* lead cyanamide in Pnma: r²SCAN+rVV10 cell volume per atom 16 A^3/atom [observed: PbCN2 (Pna21): volume 15.75 Å³/atom (diffraction)]
* CsCl-type ReAl: r²SCAN calculated band gap 0.0 eV
* Mg₂HfTl in P4/mmm: PBEsol with the coupling to phonons Sommerfeld constant γ 5.39 mJ/(mol K²)
* TiRuB in P-62m: PET-OMAD isochore slope dP/dT at 300 K computed with a machine-learned force field 5.79 MPa/K
* LaAgO2 in P21/c: HSE calculated band gap 2.6 eV
* K₃TbCl₆ in R3: r²SCAN (remark: without LO-TO splitting) ω_max(Γ) 265 cm-1
* NaBeAs₂ in P4/nmm: r²SCAN+rVV10 width of the transparency window above the lowest plasmon 0.26 eV, spectral width of the hyperbolic region 1.55 eV, chroma C* 3, color coordinate L* 84, red–green coordinate a* -2, b* color value (+ yellow, − blue) 3
* Sb₄O₅ in P3m1: HSE calculated band gap 2.9 eV
* TaVN2 in P-6: r²SCAN crystallographic density Dx 10.32 g cm⁻³, decomposition energy ΔEd (compound minus competing phases) 80 meV atom⁻¹, energy of cohesion 6.83 eV per atom, total density of states (TDOS) at EF 0.13 per eV per atom
* Si₅N₇ in P6̄: r²SCAN heat of formation -1.2 eV per atom
* InGa₂AsTe₃ in Cm: r²SCAN cell volume per atom 31 A^3/atom
* CaInBr3 in Cmcm: r²SCAN+rVV10 cell volume per atom 32 A^3/atom